Computed values

PBE0@PBE predicts that WHfO5 (Pmn2_1, orthorhombic) ((010)-plane biaxial strain: -1%) has a calculated electronic band gap of 3.05 eV.
DFT (PBEsol) gives CrGe2S3 (Immm, orthorhombic) (uniaxial strain ε = -2.4% along [001]) a magnetic moment of 0.67 μ_B/atom.
PET-MAD-S 1.6 (machine-learned potential) gives Ge9C (Cm, monoclinic) ((010)-plane biaxial strain: +1.5%) a ΔE vs. the undeformed cell of 4.666 meV per atom and a mean biaxial stress (tension positive) of 2.386 GPa.
DFT (PBEsol) predicts that ordered In0.5Ga0.5N (P3m1, trigonal) (remark: doubtful: the gap is so narrow that the bands may be crossed or inverted) has a calculated min. direct gap of 0.051 eV. As measured, In0.5Ga0.5N (alloy, wurtzite, P63mc) has a band gap of 1.75 eV (film, 295 K, optical absorption).
PBE+D3(BJ) predicts that ordered CdSe0.5Te0.5 (R3m, rhombohedral) ((0001)-plane biaxial strain: -1%) has a V/N of 31.6 Å3/atom.
DFT (LDA) predicts that fluorite-type scandium dihydride (Fm-3m, cubic) has a lowest q = 0 optical phonon frequency ν_opt (minus sign if imaginary) of 1059 cm^-1.
DFT (r2SCAN) gives lithium bismuthate (R-3c, rhombohedral) (under an applied pressure of 5 GPa) a V/N of 11.4 Å3/atom.
PET-OMat-S (machine-learned potential) gives Sr4GeBr4 (P-43m, cubic) a modulus of rigidity (Hill average) of 4.02 GPa, a Young's modulus (Voigt–Reuss–Hill average) of 11.39 GPa, an elastic tensor component C11 of 30.80 GPa, an elastic tensor component C12 of 18.75 GPa, an elastic tensor component C44 of 3.05 GPa and a Poisson's ratio (Voigt–Reuss–Hill average) of 0.417.
DFT (LDA) gives Ni2OsSi (Fm-3m, cubic) (keeping the MnNi2Si lattice) an electronic density of states near the Fermi level (within about 0.2 eV) of 0.962 states/eV per atom, a Fermi velocity averaged over the Fermi surface of 2.175 10⁵ m/s and a maximum site-projected spin moment of 0.000 μB.
DFT (PBE) gives AlN (P63/mmc) (+0.75% uniaxial strain along [11-20]) (remark: without LO-TO splitting) a highest-frequency Γ mode without LO–TO splitting of 773 cm^-1. Measurements on AlN (F-43m) find a highest zone-centre phonon of 646 cm⁻¹ (film, infrared spectroscopic ellipsometry).
optB88-vdW predicts that NbCrS2Se2 (P3m1, trigonal) has an electronic density of states near the Fermi level (within about 0.2 eV) of 0.599 states/eV per atom.
DFT (PBE) gives FeMnP2 (Cm, monoclinic) (remark: doubtful: it includes the strain energy of another functional's geometry) a formation energy per atom of -0.61 eV atom⁻¹.
DFT (PBEsol) gives Pb2HfTiO6 (P4/mmm) a calculated min. direct gap of 1.641 eV.
MACE-MPA-0 (machine-learned potential) predicts that Ga2PtLi (Fm-3m, cubic) has a lowest q = 0 optical phonon frequency ν_opt (minus sign if imaginary) of 119.2 cm^-1.
DFT (PBEsol) gives CuVCl2F (P2/m, monoclinic) (remark: not the ground state) a V/N of 17.3 Å3/atom.
SevenNet-l3i5 (machine-learned potential) gives GeSi2N4 (P21/m) a formation energy per atom of -0.77 eV atom⁻¹.
hybrid DFT (HSE06) predicts that tetragonal perovskite PTO has a calculated min. direct gap of 3.553 eV.
revTPSS predicts that ordered SrSe0.25S0.75 (Pm-3m, cubic) has a calculated min. direct gap of 2.451 eV.
DFT (PBEsol) gives SnIn4Ag3 (Pm, monoclinic) (uniaxial strain ε = +1% along [001]) an electronic density of states near the Fermi level (within about 0.2 eV) of 0.368 states/eV per atom, a ΔE vs. the undeformed cell of 0.224 meV per atom and a σ (uniaxial, tension positive) of 0.377 GPa.
DFT (PBEsol) gives gallium(II) selenide (I4/mcm, tetragonal) (uniaxial strain ε = -2.4% along [110]) a ΔE vs. the undeformed cell of 2.339 meV per atom and a σ (uniaxial, tension positive) of -1.351 GPa.
r2SCAN+rVV10 gives PbAlAg6 (Pmm2, orthorhombic) an electronic density of states near the Fermi level (within about 0.2 eV) of 0.269 states/eV per atom.
DFT (PBE) predicts that calcium chloride (Fm-3m, cubic) (remark: without LO-TO splitting) has a highest-frequency Γ mode without LO–TO splitting of 186 cm^-1.
PET-OMat-S (machine-learned potential) predicts that ZnGeTe2 (P4/mmm, tetragonal) has a lowest q = 0 optical phonon frequency ν_opt (minus sign if imaginary) of -72.60 cm^-1.
DFT (PBE) predicts that Si5NbC3N3 (P3m1) has an electronic density of states near the Fermi level (within about 0.4 eV) of 0.141 states/eV per atom.
DFT (r2SCAN) predicts that NbSiC2 (P63mc) (at 20 GPa) has a calculated electronic band gap of 0.00 eV.
DFT (PBEsol) gives ordered Hf0.5Zr0.5O2 (P-4m2, tetragonal) (uniaxial strain ε = +2% along [110]) a low-frequency dielectric constant of 82.8. In the lab, Hf0.5Zr0.5O2 (ferroelectric orthorhombic, Pca21) shows a static permittivity of 40 (film, 10 nm, C-V measurement).
r2SCAN+rVV10 predicts that MoSSe (P-6m2, hexagonal) has an average electron effective mass of 0.62 m_0.
AM05 predicts that GaAlSc2N4 (Cm, monoclinic) has a calculated electronic band gap of 0.91 eV.
r2SCAN+D3(BJ) predicts that ZnCdCl2Br2 (Cm, monoclinic) ((100)-plane biaxial strain: +1%) has a longest Zn–X distance (X = first-shell neighbor) of 2.642 Å and an ε_zz (z normal to the (100) plane) of -0.753 %.
DFT (PBEsol) predicts that MnCrPAs (P3m1, trigonal) has a formation energy per atom of -0.33 eV atom⁻¹.
DFT (LDA) predicts that AuAgSb (P4/nmm, tetragonal) has a calculated electronic band gap of 0.00 eV.
PET-OMAD-S (machine-learned potential) predicts that Si2Ge2C (Cm, monoclinic) has a lowest q = 0 optical phonon frequency ν_opt (minus sign if imaginary) of 77.95 cm^-1.